Calculated properties

crystal & symmetry & case & measured & functional & remark & result \\
\hline
sodium chloride NaCl & - & - & bulk modulus 25 GPa (rocksalt, adiabatic) & rev-vdW-DF2 & - & bulk modulus K 26 GPa \\
B2 FeTi & - & - & a = 2.978 Å (bcc, 298 K) & BLYP & - & lattice parameter a 2.985 Å \\
calcium aluminum oxide CaAl$_{4}$O$_{7}$ & C2/c, No. 15 & - & formation enthalpy -950.7 kcal/mol (298 K) & revTPSS & - & formation energy per atom -3.07 eV atom⁻¹ \\
C15 Cu$_{2}$Mg & - & - & formation enthalpy -35 kJ/mol (by solution calorimetry in liquid aluminium) & OFR2 & - & formation energy per atom -0.12 eV atom⁻¹ \\
monoclinic GaSe$_{2}$Tl & - & - & a = 10.772, b = 10.771, c = 15.636 Å (monoclinic layered, literature crystal structure, on the paper's own axes) & rVV10 & it relaxed far from the starting structure & lattice parameter a 10.973 Å; b lattice parameter 10.969 Å; cell parameter along the c axis 15.836 Å; β 102.97 deg \\
zinc-blende GaSb & F-43m & - & band gap 0.7 eV (sphalerite) & r2SCANh & - & calculated lowest direct bandgap 0.90 eV \\
Ge$_{2}$Na$_{2}$Se$_{6}$Zn & I4/mcm, No. 140 & structure relaxed with r2SCAN+rVV10 & Ge2Na2Se6Zn (tetragonal): band gap 2.36 eV & G0W0 from PBE & - & calculated E$_{gap}$ 2.55 eV \\
barium silver tin sulfide BaAg$_{2}$SnS$_{4}$ & I222, No. 23 & - & - & SCAN & - & formation energy per atom -0.91 eV atom⁻¹ \\
cementite-type Pd$_{3}$Si & - & - & formation enthalpy -253 kJ/mol (298 K) & vdW-DF-cx & - & formation energy per atom -0.62 eV atom⁻¹ \\
A15 Nb$_{3}$Pb & Pm-3n, No. 223 & - & a = 5.27 Å (Cr3Si type) & HSEsol & - & lattice parameter a 5.289 Å \\
magnetoplumbite (Fe$_{12}$O$_{19}$Pb) & - & - & volume 10.44 Å³/atom (diffraction) & HSE06+D3 & D3 may have made this false & mean atomic volume 10.6 A^3/atom \\
cubic Laves phase Co$_{2}$Nb & - & - & a = 6.778 Å (293 K, X-ray powder diffraction with Si internal standard) & LDA & - & lattice parameter a 6.589 Å \\
NbFeSb & F-43m & - & - & HSE06 & - & calculated lowest direct bandgap 2.16 eV \\
SiB6 & Pm-3m & - & SiB6 (phase not stated): formation enthalpy -117 kJ/mol & PBE+D3 & D3 may have made this false & formation energy per atom 0.45 eV atom⁻¹ \\
wurtz-stannite CdCu$_{2}$S$_{4}$Si & - & - & volume 19.24 Å³/atom (diffraction) & r2SCAN+D3 & - & mean atomic volume 18.8 A^3/atom \\
CsCl-type TlBr & Pm-3m & - & zone-centre TO phonon 43 cm⁻¹ (infrared reflectivity oscillator fit) & BLYP & negative for an imaginary frequency, so the structure is unstable in this method; without LO-TO splitting & highest-frequency Γ mode without LO–TO splitting -27 cm⁻¹ \\